DFT results

Task: estimate the DFT (r2SCAN) result for AsGaIn₄P₄ (I4̄m2, tetragonal) (at 0.5 GPa).
Answer: softest optical mode frequency at q = 0 (negative if unstable) 48.89 1/cm

Task: estimate the r2SCAN+rVV10 result for GeO₆SiSn₂ (R3, rhombohedral).
Answer: calculated density 5.169 g/cm^3, mean nearest-neighbour distance 1.863 angstrom, a 4.812 angstrom, c-axis length 20.86 angstrom and ⟨d⟩ from the Ge site to its 6 NNs 1.875 angstrom

Q: What does vdW-DF3-opt1 give for BaMgGe (P4/nmm)?
A: The electronic density of states near the Fermi level (within about 0.2 eV) is 0.111 states/eV per atom.

Q: What does DFT-PBEsol give for Ir₂Ti₃W (P4/mmm, tetragonal)?
A: The softest optical mode frequency at q = 0 (negative if unstable) is 89.16 1/cm.

Task: estimate the DFT (r2SCAN) result for Ag₂NaRbSe₂ (P3̄m1, trigonal).
Answer: electron effective mass m* 0.08 mₑ

Q: What does r2SCAN+rVV10 give for IrTi (Cmcm, orthorhombic)?
A: The average volume per atom is 14.7 Å3/atom.
Experiment gives IrTi (P4/mmm) a volume of 14.74 Å³/atom (diffraction).

Q: What does PET-OMat-S (machine-learned potential) give for RhSnZr₆ (Pm3̄, cubic)?
A: The K0 is 105 GPa.

Task: estimate the DFT-PBEsol result for Pt2CdZn (Pmmm) (on the lattice of Pt2AgZn).
Answer: electron-phonon coupling constant λ 0.152 and conduction-electron mean free path at 300 K 34.00 nm

Task: estimate the DFT (r2SCAN) result for Cd₄O₃S (I4̄2m, tetragonal) (at 12 GPa).
Answer: average volume per atom 14.6 Å3/atom

Q: What does GLLB-SC give for MgO (Fm3̄m, cubic) (+1.5% strain applied along the [111] axis)?
A: The calculated direct gap Eg,dir is 8.208 eV.
Measurements on unstrained MgO (rock-salt, Fm-3m) find a band gap of 7.8 eV (approximate).

Q: What does DFT (r2SCAN) give for Au₂Pt (I4/mmm, tetragonal)?
A: The electronic density of states near the Fermi level (within about 0.2 eV) is 0.382 states/eV per atom, the mean Fermi velocity ⟨vF⟩ is 9.015 10⁵ m/s, the free-carrier plasma energy averaged over all directions is 7.223 eV, the Drude ħω_p (ab-plane component) is 7.444 eV, the intraband plasma energy for polarisation parallel to the c axis is 6.758 eV and the ρ0λ averaged over transport directions is 8.892 10⁻¹⁶ Ω m².

Q: What does DFT (r2SCAN) give for MnMoTi (Imma, orthorhombic) (remark: doubtful)?
A: The calculated density is 7.224 g/cm^3, the mean nearest-neighbour distance is 2.659 angstrom, the a is 5.003 angstrom, the lattice parameter b is 5.128 angstrom, the c-axis length is 7.123 angstrom and the ⟨d⟩ from the Mn site to its 6 NNs is 2.538 angstrom.

Q: What does DFT-PBEsol give for K₃P (P6₃/mmc, hexagonal) ((0001)-plane biaxial strain: +1.2%)?
A: The softest optical mode frequency at q = 0 (negative if unstable) is 57.91 1/cm.

Q: What does AM05 give for BaSbBiO6 (P312)?
A: The electron effective mass m* is 0.49 mₑ.

Task: estimate the DFT (r2SCAN) result for Mg₃S₃Se₂Zn₂ (R3m, rhombohedral) (remark: without LO-TO splitting).
Answer: maximum zone-center phonon frequency (no LO-TO splitting) 390 1/cm

Task: estimate the MACE-MPA-0 (machine-learned potential) result for BaMg₅P₄ (P3̄m1, trigonal) (uniaxial [11̄00] strain of +2.25%, laterally clamped).
Answer: strain-induced change in total energy 3.092 meV/atom and uniaxial stress σ (positive in tension) 1.923 GPa

Q: What does SCAN give for NiAs-type BaO (P63/mmc) (+2.4% uniaxial strain along [1-100], other dimensions held)?
A: The strain-induced change in total energy is 3.789 meV/atom and the uniaxial stress σ (positive in tension) is 2.649 GPa.

Q: What does r2SCAN+D3(BJ) give for S₂Se₄V₃ (P3̄m1, trigonal) (lattice parameters set to Sn₃S₂Se₄ values)?
A: The electronic density of states near the Fermi level (within about 0.2 eV) is 0.778 states/eV per atom, the spin polarization around the Fermi energy is 84.07 % and the maximum spin magnetic moment on a single atom is 1.582 μ_B.

Q: What does hybrid DFT (HSE06) give for 1T-MoTe2 (P-3m1)?
A: The calculated band gap Eg is 0.00 eV.
As measured, MoTe2 (2H, P63/mmc) has a band gap of 1.0 eV.

Task: estimate the DFT-PBEsol result for AsBaCaLi₂Sb (C2/m, monoclinic) (remark: doubtful: it relaxed to a cell whose proportions differ from the given one's by over 8%).
Answer: ΔHf -1.00 eV per atom

Q: What does HSE03 give for MoSe₃TeZr (P3m1, trigonal) ((0001) plane strained biaxially by +1%, remaining dimensions unchanged)?
A: The calculated band gap Eg is 0.00 eV.

Task: estimate the WC result for hexagonal Si₂W (P6₂22, hexagonal) (-1% strain applied along the [11̄00] axis) (remark: doubtful: the gap is so narrow that the bands may be crossed or inverted).
Answer: calculated direct gap Eg,dir 0.662 eV

Q: What does HISS give for Ba2SrMnReO8 (R3m)?
A: The maximum spin magnetic moment on a single atom is 1.672 μ_B.

Q: What does DFT (r2SCAN) give for AlInN₂ (R3̄m, rhombohedral) ((0001)-plane biaxial strain: +2.4%)?
A: The average volume per atom is 10.9 Å3/atom.